kagome LuV6Sn6: calculated and measured properties

Debye temperature
- expt.: 400 K (single crystal, calorimetric, T^3 term of low-temperature heat capacity in 20 kOe)
- calculated, r2SCAN: 404 K